First-principles data

With r²SCANh, we obtain for Al2Zr3N [P4132] a theoretical energy band gap of 0.00 eV.
With r2SCAN, we obtain for the (110) surface of Nb2Pt3 [Immm] a work function Φ of 4.86 eV.
Experimentally, Ti3O5 (C2/m) has a volume of 10.93 Å³/atom (diffraction). With PBEsol, we obtain for trititanium pentoxide [C2/m] an average volume per atom of 10.6 Å^3/atom.
As measured, CaGeO3 (P-1) has a formation enthalpy of -1280 kJ/mol (298 K, thermochemical tables). Calculations on calcium metagermanate [P21/c] with r2SCAN yield a formation energy from the elements of -2.50 eV atom⁻¹.
Calculations on a neutral Se vacancy in MgZn3Se4 [I-42m] with r²SCANh yield a change in total supercell magnetisation on introducing a vacancy of 0.00 μ_B.
Calculations on the (100) surface of Hg2BeTe3 [Cmc21] with HSE06, as a correction to r²SCAN+rVV10 yield a HSE06 ionization potential of 5.27 eV and a HSE06 electron affinity of the most stable surface of 4.05 eV.
With r²SCAN+U, we obtain for sodium iron double tungstate [P2/c] a crystallographic density Dx of 6.76 g/cc and a formation energy with respect to competing phases of -15 meV atom⁻¹.
Calculations on HoBa2Cl7 [P21/c] with HSE06 (remark: 4f levels left out) yield a theoretical energy band gap of 6.29 eV.
With r2SCAN, we obtain for the (201) Al2Rh5As surface [Pbam] a surface energy of 1.89 J/m^2.
Calculations on L12 GaFe3 [Pm-3m] with r2SCAN yield a bulk modulus B of 173 GPa.
Calculations on Hf15Ti16CoAl16 [P-3m1] with r2SCAN yield a crystallographic density Dx of 7.60 g/cc, an atomization energy per atom of 5.18 eV atom⁻¹ and a total DOS at the Fermi energy of 0.84 per eV per atom.
With r2SCAN, we obtain for the (01-14) Al7Zn5 surface [P-3m1] a work function Φ of 4.18 eV.